Measurements on NaO4I (I41/a) find a volume of 14.18 Å³/atom (diffraction).
Task: estimate the PET-OMAD-S (machine-learned potential) result for scheelite-type NaO4I (I41/a).
Answer: mean atomic volume 14.4 Å³/atom

Task: estimate the PBEsol+D3(BJ) result for K4SeS (P4/mmm) (remark: doubtful: it includes the strain energy of another functional's geometry).
Answer: E_mix (ref. K₂S and K₂Se, both Fm-3m) 3.546 meV atom⁻¹

Task: estimate the DFT (r2SCAN) result for Ti3AlB (Pm-3m).
Answer: ΔE_f -0.45 eV atom⁻¹

When BN (cubic, F-43m) is measured, the hole mobility is 500 cm²/(V s) (5e+18 carriers per cm³, Hall mobility, p-type). When BN (zincblende, F-43m) is measured, the electron mobility is 200 cm²/(V s) (n-type, highest achieved, donor density 6e16 cm-3).
Q: What does PBEsol on HSE06 bands with spin–orbit coupling give for w-boron nitride (#186) (+4.5% shear strain between [1-100] and [0001])?
A: The spherically averaged electron mobility μ_n (300 K) is 2489 cm²/Vs and the hole mobility at 300 K averaged over x, y and z is 818.0 cm²/Vs.